Computed values

GGA-PBEsol gives pyrite-type IrO2 a volume of 9.7 Å³ per atom. In the lab, IrO2 (P42/mnm) shows a volume of 10.68 Å³/atom (diffraction). GGA-PBEsol predicts that ScSr2VO6 (P4/mmm) has a volume of 12.2 Å³ per atom. LDA gives TiSi2O6 (C2) (biaxial ε∥ = +0.75%, (001) plane) a volume of 13.4 Å³ per atom. GFN1-xTB (tight binding) predicts that Bi6Te5Se (P3m1) (-2% biaxial strain in the (0001) plane) has a volume of 29.8 Å³ per atom. r²SCAN predicts that ZrHfSiGe (Pmm2) has a volume of 18.5 Å³ per atom. PET-OMat-S (machine-learned potential) predicts that TiVO4 (Cmmm) (-0.75% biaxial strain in the (100) plane) has a volume of 10.4 Å³ per atom. GGA-PBE gives LuAuSn (F-43m) (+1.6% uniaxial strain along [001]) a volume of 24.6 Å³ per atom. When unstrained LuAuSn (F-43m) is measured, the volume is 23.58 Å³/atom (diffraction). PET-OMat-S (machine-learned potential) gives GeHf2N4 (Pm) a volume of 15.1 Å³ per atom.